PBEsol gives LaScO$_3$ in R$\bar{3}$c (with the lattice vectors of LaAlO$_3$) a m$_e$* of 0.87 m_e.
HSE06 predicts that γ-MgH$_2$ (+1.6% [010] uniaxial strain) has a m$_e$* of 0.51 m_e.
WC gives bcc Ar in Im-3m (at 2 GPa) a calculated lowest direct bandgap of 8.933 eV. In experiments on Ar (Fm-3m) at ambient pressure, the band gap is 14.16 eV (limit of the j=3/2 exciton series).
PET-OMat-S (machine-learned potential) gives USn2 in Cmmm a V/N of 25.4 A^3/atom.
PBE0 gives BaSn2Te3 in P-3m1 a calculated band gap of 1.36 eV.
PBEsol gives Zr$_4$Pt$_7$Ge$_6$ in Im$\bar{3}$m (at 2.5 GPa) a V/N of 16.4 A^3/atom.
SOGGA11-X predicts that K$_3$TeO$_3$F$_3$ in R3 (+3% biaxial strain parallel to (0001)) has a calculated lowest direct bandgap of 6.691 eV.
GW (G₀W₀@PBE) predicts that Ge in Im-3m has an electronic DOS in a window of about ±0.2 eV centered on the Fermi energy of 0.489 states/eV per atom and a Fermi-surface average of v$_F$ of 15.97 10⁵ m/s.
r2SCAN predicts that orthorhombic KAlO$_2$ (-1.6% biaxial strain parallel to (001)) (remark: doubtful) has an orientationally averaged effective hole mass (harmonic average) of 3.357 m_e.
HSE06 predicts that Y$_2$MnCu$_4$As$_3$ in P$\bar{4}$m2 has a magnetization M of 0.46 μ_B/atom.
PBEsol gives Zr6RuGa2 in P-62m an electronic DOS in a window of about ±0.2 eV centered on the Fermi energy of 0.990 states/eV per atom, a Hill shear modulus of 50.85 GPa, a Hill-averaged Young's modulus of 133.6 GPa, a c$_{11}$ of 187.2 GPa, a c$_{12}$ of 79.69 GPa and a c$_{13}$ of 93.97 GPa.
AM05 predicts that Nb$_5$Mo$_4$Fe in P4/mmm has a magnetization M of 0.08 μ_B/atom.
MACE-MPA-0 (machine-learned potential) predicts that Cd$_6$S$_3$Se$_2$Te in R3m has a ΔH$_f$ of -0.59 eV/atom.
rVV10 predicts that TiFe$_4$Ir in F$\bar{4}$3m (+1.2% [001] uniaxial strain) has an energy relative to the unstrained structure of 1.085 meV/atom and a stress along the uniaxial loading direction (positive for tension) of 2.260 GPa.
r2SCAN predicts that GeSiO$_4$ in Cmmm has a Hill shear modulus of 183.3 GPa, a Hill-averaged Young's modulus of 452.1 GPa, a polycrystalline Poisson's ratio ν (Hill average) of 0.234, a v$_L$ (polycrystal) of 9.929 km s⁻¹ and a v$_t$ (polycrystal) of 5.855 km s⁻¹.
HSE06 predicts that SnPb$_4$S$_2$Te$_3$ in I4mm has a calculated lowest direct bandgap of 0.331 eV.